Calculated properties

At the GGA-PBEsol level, potassium tetrafluoromanganate(II) (K2MnF4) [Fmmm, orthorhombic] (remark: doubtful) shows a hole mass (harmonic mean over directions) of 6.388 m_e.
At the HSE level, SrO [Pm-3m] shows a mean electron mass of 0.50 m_e. Measurements on SrO (Fm-3m) find an electron mass of 0.77 m_e (polaron, Hall mobility).
According to HSE06+D3(BJ), Ti2SiAsTe2 [P-4m2] has an energy of formation of -0.80 eV/atom.
At the HSE06+D3(BJ) level, Si2H7N3O2 [P-1, triclinic] (remark: doubtful) shows a hole mass (harmonic mean over directions) of 3.201 m_e.
At the r²SCAN level, PbSi5Ge6 [P3m1, trigonal] (at 0.5 GPa) shows a density of states within about 0.4 eV of the Fermi level of 0.137 states/eV per atom.
At the GGA-PBEsol level, Ti2SnBaO6 [Cm, monoclinic] (remark: doubtful: it relaxed to a cell whose proportions differ from the given one's by over 8%) shows an energy of formation of -2.75 eV/atom.
According to HSE, MgZnSe2 [R3m] (+2.4% biaxial strain in the (10-10) plane, other dimensions held) has a mean distance to the nearest neighbour of 2.537 Å, a shortest distance from Zn to its first shell of neighbours of 2.508 Å and a longest distance from Zn to its first shell of neighbours of 2.550 Å.
According to MACE-MPA-0 (machine-learned potential), ZnSnS3 [R-3] has a lowest optical phonon at the zone centre (negative if imaginary) of 68.42 cm⁻¹.
According to rVV10, C30H12O4 [P-1] (at 8 GPa) has a calculated smallest direct gap of 1.097 eV. Experiment gives C30H12O4 (P-1) an optical gap of 2.2 eV (film, UV-vis absorption onset).
According to GGA-PBEsol, Fe3Cd2B2 [Cmmm] has an energy of formation of -0.04 eV/atom.
According to GGA-PBEsol, ReRa2LiO6 [Fm-3m, cubic] has a Poisson's ratio (Hill average) of 0.297, a longitudinal speed of sound in a polycrystal of 4.085 km/s, a transverse speed of sound in a polycrystal of 2.196 km/s and an elastic Debye temperature of 303.6 K.
According to HSE, Zn2PN3 [Cmc21] (+2.4% uniaxial strain along [100], other dimensions held) has a mean distance to the nearest neighbour of 1.766 Å, a shortest distance from P to its first shell of neighbours of 1.617 Å and a longest distance from P to its first shell of neighbours of 1.716 Å.
According to PET-MAD-S 1.6+D3(BJ) (machine-learned potential), Na2K2PoS [P4/nmm, tetragonal] (remark: without LO-TO splitting) has a top optical phonon of 252 cm-1.
According to r²SCAN, TiZr3S8 [Cmmm, orthorhombic] has a volume of 22.4 Å³/atom.
According to r²SCAN, Hf2Mo2C3 [R3m, rhombohedral] has a volume of 12.7 Å³/atom.
According to optB88-vdW, PtTiS2Se2 [P-3m1, trigonal] (-2.25% biaxial strain in the (11-20) plane) has an energy relative to the unstrained cell of 6.213 meV/atom and a mean in-plane stress, positive in tension of -2.184 GPa.
According to EAM (force field), PdNiCo2 [P21/m, monoclinic] has a shear modulus (Hill average) of 56.33 GPa, a Young's modulus (Hill average) of 151.7 GPa, a Poisson's ratio (Hill average) of 0.347, a longitudinal speed of sound in a polycrystal of 4.997 km/s, a transverse speed of sound in a polycrystal of 2.419 km/s and an elastic Debye temperature of 351.5 K.
At the GGA-PBEsol level, lanthanum ferrite (LaFeO3) [R-3c, rhombohedral] (spins up-down-up-down) (remark: doubtful) shows a largest spin moment on one atom of 1.975 μB and an energy relative to the parallel start of 375.9 meV per Fe atom. In the lab, LaFeO3 (Pnma) shows an ordered moment of 4.4 μB (for Fe, 110 K, neutron powder diffraction).
At the HSE level, Sr4PBiS [I4mm, tetragonal] (at 3 GPa) shows a volume of 32.8 Å³/atom.
At the DFT-LDA level, Li3Ge [Fm-3m] shows an energy of formation of -0.39 eV/atom.
At the HSEsol level, WSnO4 [Pnna] shows a calculated band gap of 2.13 eV. Measurements on it find a band gap of 1.7 eV (α, approximate).
At the PET-OMat-S (machine-learned potential) level, PbPd7Sb2 [Fmmm, orthorhombic] shows a bulk modulus of 118 GPa.
According to SCAN, HgCdMg4S6 [P2/m, monoclinic] has a volume of 18.6 Å³/atom.
At the r2SCAN+SOC level, W2Nb3 [I4/mmm, tetragonal] shows a volume of 17.0 Å³/atom.
At the HSE06@PBE level, Ga5InP6 [Pmm2, orthorhombic] (+1.5% shear strain between [100] and [010]) shows a calculated smallest direct gap of 2.189 eV.
At the HSE03 level, Al3GaHf2 [R-3m, rhombohedral] shows a volume of 17.1 Å³/atom.
At the PET-OMat-S (machine-learned potential) level, WRu8 [I4/mmm] (remark: without LO-TO splitting) shows a top optical phonon of 221 cm-1.
At the MACE-MPA-0 (machine-learned potential) level, GaRhGd [P-62m, hexagonal] shows an energy of formation of -0.87 eV/atom.
According to HSE, rhombohedral LaAlO3 [R-3c] (+4.5% shear strain between [0001] and [11-20]) has an onset of strong absorption (10 per μm) of 6.227 eV, a reflectance at 589 nm of 11.66 %, a refractive index at 589 nm of 2.037, an extinction coefficient at 589 nm of 0.000, a refractive index at 193 nm of 2.761 and an extinction coefficient at 193 nm of 0.306. Experimentally, unstrained LaAlO3 (R-3c) has a refractive index of 2 (at 1240 nm, spectroscopic ellipsometry).
At the HSE06+D3 level, carbon diselenide (CSe2) [P42/mnm, tetragonal] (at 2 GPa) shows a calculated smallest direct gap of 2.573 eV.
At the MACE-MPA-0 (machine-learned potential) level, AlGa4Fe [I4/mcm, tetragonal] shows an energy of formation of -0.16 eV/atom.
At the r2SCAN+D3(BJ) level, C8H10 [P21/c, monoclinic] (at 2 GPa) (remark: doubtful) shows a hole mass (harmonic mean over directions) of 3.765 m_e.